DFT results

Crystal  Space group  Functional  Formation energy [eV per atom]  experiment
rutile ruthenium oxide  -  vdW-DF-cx  -1.13  formation enthalpy = -305 kJ/mol (tetragonal, 298 K)
potassium trihydrogen selenite (KH<sub>3</sub>Se<sub>2</sub>O<sub>6</sub>)  Pbcn, orthorhombic  vdW-DF2  -1.07  formation enthalpy = -1329.1 kJ/mol (polycrystal, 298.15 K, solution calorimetry)
TlAgTe2  I-4m2  r²SCAN+D3  -0.03  formation enthalpy = -62.1 kJ/mol (298 K, EMF)
Ba(IO<sub>3</sub>)<sub>2</sub>·H<sub>2</sub>O  C2/c, monoclinic  vdW-DF-cx  -1.12  formation enthalpy = -1322 kJ/mol for BaH2I2O7 (compiled standard thermodynamic table)